First-principles data

Cd3S2Se (space group P3m1, #156), (0001) in-plane biaxial strain of -0.75%; Stillinger-Weber (force field); atomic volume 25.5 Å³ per atom
Mo2SSe2Te (space group Pm, #6); LDA; directional harmonic mean hole mass ⟨1/mh*⟩⁻¹ 1.131 m_0
Be2AsI (space group P3m1); HSE; calculated energy gap 1.99 eV
hexagonal cadmium sulfide, at a pressure of 2 GPa; GGA-PBEsol (remark: doubtful); average high-frequency dielectric constant 6.244; orientationally averaged refractive index in the long-wavelength limit 2.499 [lab value: CdS (wurtzite, P63mc) at ambient pressure: electronic permittivity 5.31, refractive index 2.529]
NiCu (space group Cmmm, #65); WC; atomic volume 10.9 Å³ per atom
BaTiO3 (space group Amm2), -1.2% biaxial strain in the (100) plane; GGA-PBE; frequency of the lowest Γ-point optical mode (negative values denote imaginary frequencies) -146.0 cm⁻¹
SnMoO4 (space group Cmmm, #65); MACE-MPA-0 (machine-learned potential); frequency of the lowest Γ-point optical mode (negative values denote imaginary frequencies) 59.76 cm⁻¹
SnBiSbS4 (space group R3m, #160); LDA; ΔHf -0.39 eV atom⁻¹
Sr2ZrTiO6 (space group P4/mmm, #123); GGA-PBE; me* 0.63 m_0
K2Fe2V4O13 (space group C2/m, #12); PBE+U; ΔHf -2.21 eV atom⁻¹
δ-AuSn (space group P63/mmc, #194), (10-10) in-plane biaxial strain of +2%; GGA-PBE; electronic density of states near the Fermi level (within about 0.2 eV) 0.334 states/eV per atom; ⟨vF⟩ 11.10 10⁵ m/s
Hf2Ag (space group I4/mmm, #139); GGA-PBE; frequency of the lowest Γ-point optical mode (negative values denote imaginary frequencies) 105.1 cm⁻¹
lanthanum nickel borocarbide (LaNi2B2C) (space group I4/mmm, #139); PBE+SOC; electronic density of states near the Fermi level (within about 0.2 eV) 0.386 states/eV per atom
SnSi3Ge4 (space group P3m1, #156), [0001], [1-100] shear strain component = +1.5%; PET-OMAD-S (machine-learned potential); strain energy 0.530 meV/atom; shear stress 0.489 GPa
zinc-blende gallium arsenide (space group F-43m, #216); r²SCAN; atomic volume 22.9 Å³ per atom [lab value: volume 22.59 Å³/atom (diffraction)]
cubic cesium hexafluoroaluminate, uniaxial strain ε = -1% along [111]; GGA-PBEsol; me* 0.43 m_0